First-principles data

KGdCuI5 in C2/c / r2SCAN meta-GGA / density 4.45 g/cm³ / energy above competing phases 39 meV/atom / cohesive energy 3.13 eV/atom
tetragonal thallium mercury tin selenide Tl2HgSnSe4 in I-42m / DFT (PBE) / formation energy -0.35 eV per atom
cubic intermetallic Os2TiGa in Fm-3m, compare: mixture / RPBE against the same mixture / energy in RPBE above the mixture of its competing phases 92 meV per atom
monoclinic BiCsP2S6 in Pc / HSE06 hybrid DFT / theoretical band gap 2.38 eV
PbSb2O6-type CaSb2O6 in P-31m / r2SCAN+U / theoretical least direct gap 4.01 eV
orthorhombic gadolinium cobalt boride GdCoB4 in Pbam / r2SCAN meta-GGA / formation energy -0.55 eV per atom
monoclinic LiAs5O12 in P21/m / r2SCANh / theoretical band gap 4.52 eV
D022 Pd3Ta / DFT (PBE) / volume 15.5 Å³ per atom [expt.: volume = 15.01 Å³/atom (diffraction)]
monoclinic Y(CO3)(OH)·H2O in P21 / r2SCAN+rVV10 / net magnetic moment 0.00 μB per atom
Na3VS4 in P-421c / r2SCAN+rVV10 / net magnetic moment 0.00 μB per atom
orthorhombic intermetallic BaCaPb in Pnma / HSE06 hybrid DFT / theoretical least direct gap 0.67 eV
trigonal cesium potassium phosphide CsK2P in P-3m1 / r2SCAN+rVV10 / density 2.69 g/cm³ / energy above competing phases 1 meV/atom / cohesive energy 1.90 eV/atom
LiCrP2Se6 in C2 / r2SCAN+rVV10 / volume 22.7 Å³ per atom
K2TlCl3 in Cmmm / HSE06 hybrid DFT / theoretical band gap 4.64 eV
orthorhombic thallium copper manganese telluride TlCuMn2Te3 in Amm2 / r2SCAN+rVV10 / largest atomic moment 4.36 μB / magnetisation 0.00 T / lead of parallel spins over the best other order -57 meV per magnetic atom
monoclinic MgLi4SeO6 in C2 / r2SCANh / theoretical least direct gap 4.85 eV / density 3.68 g/cm³ / energy above competing phases 1 meV/atom